DFT results

Within PBEsol, Rh2CuAl5 (Pm) is found to have a bulk modulus K of 144 GPa.
Within r2SCAN, rhombohedral tricalcium silicate (R3m) (+0.5% uniaxial strain parallel to [0001]) is found to have an average transverse strain of -0.104 %.
Tl2LiYI6 (Fm-3m) was studied in HSE06 (remark: without LO-TO splitting), where its highest Γ-point phonon frequency equals 199 cm^-1.
Within HSE06, MoPtSe4 (P-6m2) is found to have a calculated band-gap energy of 0.0 eV.
Within AM05, YPd6Zn (P4/mmm) is found to have an electronic DOS in a window of about ±0.2 eV centered on the Fermi energy of 0.960 states/eV per atom.
Within PBEsol, ordered Sr0.2Ca0.8O (C2/m) (+1.6% equibiaxial strain in (001), other strain components zero) is found to have a static dielectric constant of 20.
RbKCa2P2 (P4mm) was studied in HSE06, where its calculated smallest direct gap equals 2.546 eV and its directionally averaged hole effective mass (harmonic mean) equals 1.123 m_0.
InGaAl2Sb3As (Cm) was studied in r2SCAN, where its avg. distance from As to its 4 NNs equals 2.558 Å and its avg. distance from Sb to its 4 NNs equals 2.698 Å.
Within r²SCAN+D3(BJ), lanthanum yttrium oxide (LaYO3) (P-6m2) is found to have a mean high-frequency relative permittivity of 3.377, a long-wavelength refractive index n_∞ averaged over polarisation directions of 1.838 and an optical birefringence (extraordinary minus ordinary) of 0.225.
Cs2TlCl3 (Immm) (+1.5% equibiaxial strain in (001), other strain components zero) was studied in GLLB-SC, where its calculated band-gap energy equals 7.0 eV.
Within r²SCAN+rVV10, cadmium germanium nitride (CdGeN2) (R-3m) is found to have an electronic DOS in a window of about ±0.2 eV centered on the Fermi energy of 0.144 states/eV per atom.
ordered HgSe0.75S0.25 (Amm2) (at 4 gigapascals) was studied in SG4 (remark: without LO-TO splitting), where its highest Γ-point phonon frequency equals 281 cm^-1.
Be2CdZn2S5 (R3m) (+1% biaxial strain in the (11-20) plane) was studied in r²SCAN+D4, where its volume per atom equals 19 Å^3/atom.
K3RbIn2Sb2 (Pm) was studied in HISS, where its calculated band-gap energy equals 0.7 eV.
Within PBEsol, zirconium(IV) nitride (Zr3N4) (R-3m) is found to have a volume per atom of 12 Å^3/atom. Measurements on Zr3N4 (I-43d) find a volume of 10.94 Å³/atom (diffraction).
SnAs2S2Te2 (R3m) was studied in LDA, where its volume per atom equals 24 Å^3/atom.